Computed values

DFT-LDA predicts that cubic antiperovskite Ca3PbO has an energy of formation of -1.80 eV/atom.
r2SCAN meta-GGA predicts that neutral interstitial Li in cubic perovskite potassium trifluoromagnesate (40 atoms/cell) has a largest shift of a host atom of 0.356 Å.
DFT-LDA gives the (110) surface plane of NiCuAl2 (P4/mmm, no. 123) (4.1 Å thin film) a density of states within about 0.2 eV of the Fermi level of 0.370 states/eV per atom.
PET-MAD-S 1.6+D3(BJ) (machine-learned potential) gives the (001) surface of rock-salt NaF (Fm-3m) (11.6 Å film) a surface energy of 0.54 J/m2.
r2SCAN+rVV10 predicts that Ta substituting for Nb (site 2 of 2) in Nb2WMoS8 (Pmm2) (1 in 4) (remark: doubtful: the cells may differ in a second way, such as a distortion that only some of them made, so their differences needn't come from the stated change) has a density of states within about 0.4 eV of the Fermi level of 0.332 states/eV per atom.
r2SCAN+rVV10 predicts that a sheet of HfSnSe4 (P2/m) (1 layer) has a density of states within about 0.2 eV of the Fermi level of 0.150 states/eV per atom.
GGA-PBE predicts that the (10-10) surface plane of Hf3As2S3 (P-62m, no. 189) (12.4 Å thin film) has a surface energy of 1.29 J/m2.
GGA-PBEsol predicts that cubic dimagnesium silicide has an energy of formation of -0.15 eV/atom. Experimentally, Mg2Si (Fm-3m) has a formation enthalpy of -67 kJ/mol, or -0.23 eV/atom.
PBE+U gives a neutral Mn-site vacancy (site 1 of 2) in BiMn2SbO6 (R3, no. 146) (30 atoms/cell) a theoretical gap between filled and empty levels of 0.079 eV.
GGA-PBE predicts that the (110) surface plane of sphalerite-type cadmium(II) telluride (9.4 Å thin film) has a surface energy of 0.20 J/m2.
DFT-LDA predicts that In2ScGaO6 (R3) has a theoretical band gap of 2.11 eV.
GGA-PBEsol gives the (010) surface plane of In3Al2P4Sb (Cm, no. 8) (8.2 Å thin film) a mean distance to the nearest neighbour of 2.450 Å, a distance between the film's outermost nuclei of 7.449 Å and a shortest distance between two atoms of 2.322 Å.
DFT-LDA gives neutral interstitial H in Ge2SiC3 (Cm, no. 8) (36-atom cell, chemical potentials of the pure elements) (remark: doubtful: it includes the strain energy of another functional's geometry) a defect formation energy of 1.49 eV.
PET-MAD-S 1.6 (machine-learned potential) predicts that the (010) surface plane of SnSi2 (Imm2, no. 44) (hydrogen-terminated film, 12.4 Å thick) has a surface energy relative to the bulk and H2 molecules of 0.408 J/m².
PBE+rVV10L predicts that a neutral Si vacancy (next to 4 Co) in Co2NiSi6 (I4/mmm) (45-atom cell) has a density of states within about 0.4 eV of the Fermi level of 0.282 states/eV per atom.
PW91 gives the (100) surface plane of gallium(III) phosphate (I-4, no. 82) (7.4 Å thin film) (remark: doubtful: it includes the strain energy of another functional's geometry) a surface energy of 0.84 J/m2.
r2SCAN meta-GGA predicts that V substituting for Ta in Ta4BC (P4/mcc) (1 in 16) (remark: doubtful: the cells may differ in a second way, such as a distortion that only some of them made, so their differences needn't come from the stated change) has a lattice constant a of 5.641 Å, a lattice constant c of 4.928 Å, a mean distance from the doped site to its 4 nearest neighbours of 2.366 Å and a change in volume per atom of -1.318 %.
GGA-PBE gives the (110) surface of SiO2 (I-4) (12.5 Å film) an electron affinity of 4.40 eV. In the lab, SiO2 (phase not stated) shows an electron affinity of 0.9 eV.
DFT-LDA gives the (100) surface plane of Si3CGe2 (I-4m2, no. 119) (7.2 Å thin film) (remark: doubtful: it includes the strain energy of another functional's geometry) a surface energy of 1.21 J/m2.
MACE-MPA-0 (machine-learned potential) gives InAl4P3As2 (Imm2, no. 44) a bulk modulus of 85 GPa.
GGA-PBEsol gives the (010) surface plane of In3PSb2 (Imm2, no. 44) (20.1 Å thin film) a mean distance to the nearest neighbour of 2.643 Å, a distance between the film's outermost nuclei of 18.38 Å and a shortest distance between two atoms of 2.526 Å.
r2SCAN meta-GGA gives Ta3Nb4W (Pmmm, no. 47) a theoretical band gap of 0.00 eV.
PET-OMat-S (machine-learned potential) predicts that a neutral Li-on-In antisite in LiInTe2 (P3m1) (36-atom cell, from the pure elements) has a defect formation energy of 0.36 eV.
GGA-PBEsol predicts that As substituting for O (next to 1 Cd, 1 Mg and 2 Zn) in MgCd2ZnO4 (Pm) (6.25% As) has a net spin moment of the cell of 1.01 μB and a largest spin moment on one atom of 0.289 μB.
HSE06@PBE gives MgCd3Hg2Zn2Te8 (C2) a theoretical band gap of 1.21 eV.
LDA (VWN) predicts that the (111) surface plane of cobalt metal (Fm-3m, no. 225) (10.0 Å thin film) has a density of states within about 0.2 eV of the Fermi level of 1.159 states/eV per atom, a spin polarisation near the Fermi level of -72.28 % and a largest spin moment on one atom of 1.710 μB.
GGA-PBEsol gives PtCuTeS (I-4m2, no. 119) a volume of 17.8 Å³/atom.
optB88-vdW predicts that a slab model of the (101) surface of BaCu2As2 (thickness: approx. 8 Å, indexing: ordered cell) has a density of states within about 0.2 eV of the Fermi level of 0.464 states/eV per atom.
GGA-PBE predicts that Cs4NaLiSb2Cl12 (I4/mmm, no. 139) has a mean electron mass of 0.23 m_e.
GGA-PBE predicts that In2CS (R3m, no. 160) has an energy of formation of 0.24 eV/atom.
GGA-PBEsol gives PdNi3Si4 (Pm, no. 6) a density of states within about 0.4 eV of the Fermi level of 0.283 states/eV per atom.
GGA-PBEsol predicts that B substituting for C in VNbC2 (P-6m2) (1 in 18) has a lattice constant a of 2.952 Å, a lattice constant c of 5.463 Å, a mean distance from the doped site to its 6 nearest neighbours of 2.198 Å and a change in volume per atom of 0.833 %.